First-principles data

1. ScAl3AsS3 [Immm]: DFT-LDA V/N 17.2 Å³ per atom
2. YGaN2 [I-42d, no. 122]: r2SCAN meta-GGA V/N 13.3 Å³ per atom
3. Ba2LuAgO4 [P4/mmm, no. 123]: r2SCAN meta-GGA V/N 19.5 Å³ per atom
4. NiTe [R-3m, no. 166], +1% uniaxial strain along [1-100]: r²SCAN+D3(BJ) V/N 20.9 Å³ per atom; vs experimental value: unstrained NiTe (P63/mmc): volume 18.15 Å³/atom (diffraction)